Q: What does PET-OMat-S (machine-learned potential) give for CuIrHf2 (Fm-3m)?
A: The formation energy is -0.57 eV/atom.

Experimentally, YTaO4 (M' monoclinic, P2/c) has a formation enthalpy of -2067 kJ/mol, or -3.571 eV/atom (powder, 298 K, oxide melt solution calorimetry with literature oxide enthalpies).
Task: estimate the SCAN result for yttrium orthotantalate (YTaO4) (I-4m2).
Answer: formation energy -3.50 eV/atom

Q: What does PET-OMAD-S (machine-learned potential) give for RbNa2Bi (Fm-3m)?
A: The formation energy is -0.38 eV/atom.

Task: estimate the MS-PBEl result for InPt4Ba (F-43m).
Answer: formation energy -0.50 eV/atom